Q: What does DFT (PBE) give for ordered Ba0.5Sr0.5O2 [P4/mmm] (superlattice with 1/1 periodicity)?
A: The mean atomic volume is 15.8 Å3/atom.

Q: What does DFT-LDA give for palladium chloride (PdCl2) [R-3m]?
A: The mean atomic volume is 19.1 Å3/atom.
In the lab, PdCl2 (Pnnm) shows a volume of 23.33 Å³/atom (diffraction).

Q: What does MACE-MPA-0 (machine-learned potential) give for Sb3AlAs2P2 [Pmm2] (superlattice with 1/1 periodicity)?
A: The mean atomic volume is 24.6 Å3/atom.

Task: estimate the PET-OMat-S+D3(BJ) (machine-learned potential) result for ordered W0.5Mo0.5SeS [P-6m2] (superlattice with 4/4 periodicity).
Answer: mean atomic volume 18.7 Å3/atom

Q: What does PET-OMAD-S (machine-learned potential) give for ordered Sc0.5In0.5BN2 [P3m1] (superlattice with 2/2 periodicity)?
A: The mean atomic volume is 10.2 Å3/atom.

Task: estimate the PBE+D3(BJ) result for ordered ReMoSSe2.5Te0.5 [P3m1] (superlattice with 4/4 periodicity).
Answer: mean atomic volume 19.2 Å3/atom

Task: estimate the EAM (force field) result for AlAg intermetallic [P4/nmm] (superlattice with 2/2 periodicity).
Answer: mean atomic volume 16.7 Å3/atom
When AlAg (R-3m) is measured, the volume is 17.18 Å³/atom (diffraction).

Q: What does DFT-LDA give for ordered Ga1.5Al0.5NP [Cm]?
A: The mean atomic volume is 14.9 Å3/atom.

Task: estimate the PBE+D3(BJ) result for ordered ZrS0.5Se1.5 [P3m1].
Answer: mean atomic volume 23.7 Å3/atom

Q: What does DFT (PBE) give for Hf3ZrSiCN2 [P1] (2 + 2 superlattice)?
A: The mean atomic volume is 14.3 Å3/atom.

Q: What does PET-OMat-S (machine-learned potential) give for anatase HfO2 [I41/amd]?
A: The mean atomic volume is 14.1 Å3/atom.
When HfO2 (P21/c) is measured, the volume is 11.53 Å³/atom (diffraction).

Q: What does PET-OMat-S (machine-learned potential) give for layered hexagonal AlN?
A: The mean atomic volume is 9.9 Å3/atom.
In experiments on AlN (P63mc), the volume is 10.43 Å³/atom (diffraction).